9R-barium ruthenium trioxide (#166), ε_[11-20] = -2.4%, uniaxial
functional: DFT-PBEsol
volume: 13 Å³ per atom
experimental value: unstrained BaRuO3 (R-3m): volume 13.78 Å³/atom (diffraction)

WAs2 (C2/m), -1% biaxial strain in the (001) plane
functional: MS-B86bl
volume: 17 Å³ per atom

RbNa4CuO2Se (#123)
functional: HSE12
volume: 22 Å³ per atom

TiNb2Mo3 (Cmm2), +1.2% biaxial strain in the (100) plane
functional: DFT-HSE06
volume: 17 Å³ per atom

Mg3NbSbO8 (R3m)
functional: SevenNet-l3i5 (machine-learned potential)
volume: 12 Å³ per atom

BaCaO2 (P4/mmm)
functional: DFT-r2SCAN
volume: 18 Å³ per atom

aluminum monophosphide (#136)
functional: r2SCANh
volume: 21 Å³ per atom

Al2TeSe4 (I4/m)
functional: DFT (LDA)
volume: 24 Å³ per atom

TiNbRh2Pt2Zn2 (#21)
functional: DFT-r2SCAN
volume: 15 Å³ per atom

RuIr3 (#69)
functional: DFT-HSE06
volume: 14 Å³ per atom

beta-dimagnesium silicide, ε_[001] = -3.6%, uniaxial
functional: DFT-r2SCAN
volume: 21 Å³ per atom
experimental value: unstrained Mg2Si (Fm-3m): volume 21.34 Å³/atom (diffraction)

indium orthotantalate (#65)
functional: revTPSS
volume: 13 Å³ per atom
experimental value: InTaO4 (P2/c): volume 11.98 Å³/atom (diffraction)

silver gallium ditelluride (#115)
functional: DFT (LDA)
volume: 29 Å³ per atom
experimental value: AgGaTe2 (I-42d): volume 29.51 Å³/atom (diffraction)

diplatinum silicide (#189)
functional: DFT-HSE06
volume: 14 Å³ per atom
experimental value: Pt2Si (I4/mmm): volume 15.49 Å³/atom (diffraction)

Na2Bi2O2SSe (#99), ε_[001] = -1.5%, uniaxial
functional: r2SCAN+D4
volume: 19 Å³ per atom

SrCaMgAsP (Cmc21)
functional: mBEEF
volume: 26 Å³ per atom

SnZnO2 (#186)
functional: SCAN+rVV10
volume: 15 Å³ per atom

Fe3Ge (Fm-3m), +2% biaxial strain in the (110) plane
functional: DFT-PBEsol
volume: 11 Å³ per atom
experimental value: unstrained Fe3Ge (P63/mmc): volume 12.21 Å³/atom (diffraction)

SrMgPd2 (#166)
functional: DFT-HSE06
volume: 23 Å³ per atom

CaTi2Pt3 (#123)
functional: DFT-HSE06
volume: 18 Å³ per atom

PrIrSi (#129)
functional: PET-OMat-S (machine-learned potential)
volume: 21 Å³ per atom

LaPdSi (#109)
functional: OFR2
volume: 22 Å³ per atom

BaAu2Si (Pmmn)
functional: r2SCAN+rVV10
volume: 25 Å³ per atom

Au3Cu5 (Cmmm)
functional: DFT (LDA)
volume: 13 Å³ per atom